Simulation summary

At the rVV10 level, HfNbSe3Te (space group P3m1, No. 156) shows a calculated band gap of 0.00 eV.
According to r2SCAN+rVV10, LiFePb2O6 (space group I4/m) (remark: doubtful: it includes the strain energy of another functional's geometry) has a formation energy of -1.32 eV/atom.
At the MACE-MPA-0 (machine-learned potential) level, Ni2Cu4SnBi7 (space group Pm, No. 6) (remark: without LO-TO splitting) shows a highest zone-center phonon frequency of 152 cm-1.
At the BLYP+SOC level, Ta2WFe (space group P4/mmm, No. 123) (spins alternating (110) planes) shows a net magnetic moment of 0.00 μB/atom.
According to EAM (force field), Ti4PtNiAl6 (space group Imm2, No. 44) (+0.5% biaxial strain in the (001) plane) has an energy relative to the unstrained cell of 0.249 meV/atom and a mean in-plane stress, positive in tension of 0.481 GPa.
According to MACE-MPA-0 (machine-learned potential), PuCo2 (space group Fd-3m, No. 227) has a volume of 14.9 Å³/atom. In the lab, it shows a volume of 14.55 Å³/atom (diffraction).
According to HSE06+D3, hexachlorobenzene (C6Cl6) (+1% biaxial strain in the (100) plane, other dimensions held) (remark: doubtful) has a mean electron effective mass of 3.88 m_e.
According to hybrid DFT (HSE06), perovskite KTaO3 (-1% biaxial strain in the (110) plane) (remark: doubtful) has a hole mass (harmonic mean over directions) of 1.412 m_e.
According to optB88-vdW, W3MoSe4Te4 (space group Cm, No. 8) (remark: doubtful) has a mean electron effective mass of 0.53 m_e.
At the DFT (PBEsol) level, Cd3Zn4SSe6 (space group Cm, No. 8) (+1.5% uniaxial strain along [010]) shows a volume of 24.4 Å³/atom.
According to DFT (PBEsol), CrMo3 (space group Fm-3m, No. 225) (at 5 GPa) has a density of states within about 0.2 eV of the Fermi level of 0.603 states/eV per atom, a shear modulus (Hill average) of 131.3 GPa, a Young's modulus (Hill average) of 343.3 GPa, an elastic constant C11 of 526.6 GPa, an elastic constant C12 of 181.1 GPa and an elastic constant C44 of 109.2 GPa.
According to hybrid DFT (HSE06), Zr3Pt2NiGe3 (space group P3m1) (-0.5% biaxial strain in the (11-20) plane) has a lattice constant a of 4.273 Å, a lattice constant c of 10.44 Å, a density of 9.424 g/cm³, a mean distance to the nearest neighbour of 2.573 Å, a shortest distance from Pt to its first shell of neighbours of 2.621 Å and a longest distance from Pt to its first shell of neighbours of 2.672 Å.